{"formula": "ScBN2", "sg": "#12", "xc": "PBE", "atomic volume [Å3/atom]": 9.4}
{"formula": "Al2SbP(11-20)", "sg": "#160", "case": "8.2 Å film", "xc": "MACE-MPA-0 (machine-learned potential)", "γ_surf [J m-2]": 0.51}
{"formula": "ZrSiN2F2", "case": "(010) film, about 7 Å thick (on the ordered crystal's own axes)", "xc": "r2SCAN", "IP [eV]": 6.15}
{"formula": "stishovite (SiO2)", "sg": "P42/mnm", "case": "(100) surface, 10.5 Å film", "xc": "PBEsol", "electron affinity [eV]": 3.99, "measured": "SiO2 (phase not stated): electron affinity 0.9 eV"}
{"formula": "YNi2Si2", "sg": "I4/mmm", "xc": "PBEsol", "density of states within about 0.2 eV of the Fermi energy [states/eV per atom]": 0.617}
{"formula": "Ga2PAs", "sg": "#6", "case": "neutral Ga vacancy (site 6 of 6), 24-atom cell", "xc": "PBEsol", "theoretical largest gap near E_F [eV]": 0.865, "theoretical highest occupied to lowest unoccupied eigenvalue gap [eV]": 0.000, "measured": "undoped Ga2PAs (alloy, F-43m): band gap 2.0 eV (300 K)"}
{"formula": "barium monoferrite (BaFe2S4)", "sg": "#87", "case": "neutral Fe vacancy, 28-atom cell", "xc": "r2SCAN", "net spin magnetic moment per cell [μB]": 2, "largest single-site spin moment (m_max) [μB]": 3.169}
{"formula": "Re3Se4Cl", "sg": "#2", "xc": "PBE+D3(BJ)", "length of lattice vector a [Å]": 6.573, "lattice constant b [Å]": 6.617, "c-axis length [Å]": 8.786, "volumetric mass density [g/cm3]": 8.659, "average nearest-neighbor distance ⟨d_NN⟩ [Å]": 2.480, "mean interlayer spacing ⟨d⟩ [Å]": 8.040}
{"formula": "aluminum niobate (AlNbO4)", "sg": "#60", "case": "(010) face, 16.9 Å film", "xc": "MACE-MPA-0 (machine-learned potential)", "γ_surf [J m-2]": 0.91}
{"formula": "magnesium manganese molybdenum nitride (MgMnMo2N4)", "sg": "#164", "xc": "r2SCAN", "density of states within about 0.4 eV of the Fermi energy [states/eV per atom]": 0.113, "spin polarisation near the Fermi level [%]": -35.54, "largest single-site spin moment (m_max) [μB]": 4.040}
{"formula": "rock-salt BaSe", "sg": "Fm-3m", "case": "(110) surface, 6.9 Å film", "xc": "MACE-MPA-0 (machine-learned potential)", "γ_surf [J m-2]": 0.65}
{"formula": "epsilon-Fe2N-type ditungsten carbide", "case": "C-site S (site 1 of 2), 1 in 9", "xc": "LAK", "remark": "doubtful: it includes the strain energy of another functional's geometry", "energy of substitution [eV]": 2.23}
{"formula": "copper chromium selenide (CuCr2Se4)", "sg": "#227", "case": "neutral N in an interstitial position, 28-atom cell, from the pure elements", "xc": "PBEsol", "remark": "doubtful: it includes the strain energy of another functional's geometry", "defect formation enthalpy ΔH_f [eV]": 2.35}
{"formula": "magnesium cadmium zinc oxide (MgCdZnO3)", "sg": "#8", "xc": "SevenNet-0+D3(BJ) (machine-learned potential)", "shear modulus (VRH average) [GPa]": 30.46, "VRH Young's modulus [GPa]": 84.01, "isotropic Poisson ratio (VRH)": 0.379, "polycrystalline P-wave velocity [km s⁻¹]": 5.506, "transverse sound velocity v_t of the polycrystalline aggregate [km s⁻¹]": 2.432, "Debye temperature from elastic constants [K]": 343.8}
{"formula": "Al2TeSe", "sg": "R3m", "case": "sheet, 2 layers", "xc": "HSE06@PBE", "theoretical direct band gap [eV]": 2.529}
{"formula": "Ta-Mo compound TaMo2", "sg": "#63", "case": "(001) face, 11.2 Å film", "xc": "WC", "remark": "doubtful: it includes the strain energy of another functional's geometry", "γ_surf [J m-2]": 3.20}